DFT results

Compound  Symmetry  Case  Functional  Remark  net magnetization [μ_B/atom]  lab value
hexagonal InFeO3  P63/mmc  at 6 GPa  GGA-PBEsol  not the ground state  0.54  -
ThCr2Si2-type LaCo2P2  I4/mmm  -  r2SCAN meta-GGA  -  0.26  saturation moment per atom 0.156 μB (tetragonal, magnetic measurement)
Mo3Co  Immm  +0.5% uniaxial strain parallel to [001]  r2SCAN meta-GGA  -  0.54  -
NiFePt2Ca4N2  I4/mmm  biaxially strained by +1.6% in the (001) plane  HSE06 hybrid DFT  doubtful  0.19  -
MoV2TiO6  R3  biaxially strained by -2.4% in the (11-20) plane  r2SCAN+rVV10  doubtful  0.20  -
NiCoSi2  P4mm  at the lattice parameters of PtNiSi2  HSE06 hybrid DFT  -  0.27  -
ErMnNi4  F-43m  -  HSE06 hybrid DFT  -  1.51  -
Fe4SbAs  Imma  -  BLYP  -  1.46  -
MnNiPdSe6  P312  -  DFT-LDA  not the ground state  0.31  -
AuNi  P4/nmm  at 8 GPa  DFT-LDA  -  0.20  -
GaNi2Co  P4/mmm  -  HSE06 hybrid DFT  -  0.71  -
RhEuSi  P4/nmm  -  GGA-PBEsol  -  2.38  -
Ir2CoNi  C2/m  +1.5% uniaxial strain along [100]  BLYP  -  0.65  -
ZnMn3S2Te2  Pm  -  GGA-PBEsol  -  0.00  -
Lu6CoO12  R-3  -  r2SCAN meta-GGA  -  0.16  -
CrTiN2  P4/mmm  -  BEEF-vdW  -  0.63  -
Au5Mn  P-62m  +2.25% shear deformation between [0001] and [1-100]  HSE06 hybrid DFT  -  0.78  -
Fe3Mn  Pm-3m  -  revTPSS  -  2.72  -
karelianite (vanadium sesquioxide)  -  -3% (10-10) biaxial strain, out-of-plane dimension fixed  r2SCAN meta-GGA  -  0.80  -
L12 PdNi3  Pm-3m  -  HSE06 hybrid DFT  -  0.73  Ni0.75Pd0.25 (alloy, Fm-3m): saturation moment per atom 0.59 μB
YCr2Ga2C  P4/mmm  -  HSE06 hybrid DFT  -  0.64  -
MnAgSe2  I-42d  -  HSEsol  not the ground state; doubtful: it relaxed to a cell whose proportions differ from the given one's by over 8%  0.00  -
CuFeBa4O6  C2/m  -  r2SCAN meta-GGA  -  0.25  -
gamma′-Co3Ti  -  biaxially strained by +1.5% in the (001) plane  rSCAN  doubtful  0.69  -